Calculated properties

CsLaIn4I8 [P1] was studied in r²SCAN+rVV10, where its theoretical minimum vertical gap between the valence and conduction bands equals 2.30 eV. Bi3TaO7 [Cmcm] was studied in r²SCANh, where its theoretical minimum vertical gap between the valence and conduction bands equals 3.28 eV, its theoretical fundamental gap including spin–orbit effects equals 2.46 eV, its calculated density equals 9.70 g/cm3 and its decomposition energy (negative if stable) equals 52 meV per atom. Experiment gives Bi3TaO7 (phase not stated) a density of 9.327 g/cm³ (from XRD lattice parameters). Within r²SCAN+U, Ti2Al4Ni7BaO18 [#2] is found to have a theoretical minimum vertical gap between the valence and conduction bands of 2.92 eV. GaMg2SbN4 [#7] was studied in DFT-HSE06, where its theoretical minimum vertical gap between the valence and conduction bands equals 2.89 eV and its theoretical fundamental gap including spin–orbit effects equals 2.89 eV. BaYInWO6 [R3m] was studied in DFT-HSE06, where its theoretical minimum vertical gap between the valence and conduction bands equals 2.58 eV. Co5TiHf4LiSb4Te2 [#156] was studied in DFT-HSE06, where its theoretical minimum vertical gap between the valence and conduction bands equals 0.65 eV. Within DFT-r2SCAN, Mo6ZrS8 [#1] is found to have a theoretical minimum vertical gap between the valence and conduction bands of 0.73 eV. YInSe2 [R-3m] was studied in DFT-HSE06, where its theoretical minimum vertical gap between the valence and conduction bands equals 2.06 eV. PtPdTeSe [#94] was studied in DFT-HSE06, where its theoretical minimum vertical gap between the valence and conduction bands equals 0.71 eV, its calculated density equals 9.51 g/cm3 and its decomposition energy (negative if stable) equals 62 meV per atom. Nb3Al5O12 [#194] was studied in DFT-HSE06, where its theoretical minimum vertical gap between the valence and conduction bands equals 2.53 eV and its theoretical fundamental gap including spin–orbit effects equals 1.96 eV. Within DFT-HSE06, γ-TaON is found to have a theoretical minimum vertical gap between the valence and conduction bands of 3.64 eV. Experimentally, TaON (C2/m) has a smallest direct gap of 2.59 eV (powder, optical). Within DFT-HSE06, InGa3N4 [I-42m] is found to have a theoretical minimum vertical gap between the valence and conduction bands of 2.17 eV, a calculated density of 6.42 g/cm3 and a decomposition energy (negative if stable) of 58 meV per atom. Measurements on InGa3N4 (alloy, P63mc) find a band gap of 2.55 eV (film, 105 nm, 295 K, optical transmission).